First-principles data

| Formula | Space group | Functional | Mean atomic volume [Å³/atom] | experiment |
|---|---|---|---|---|
| calcium tin oxide | R3m, #160 | GGA-PBEsol | 13 | CaSnO3 (Pm-3m): volume = 10.97 Å³/atom (diffraction) |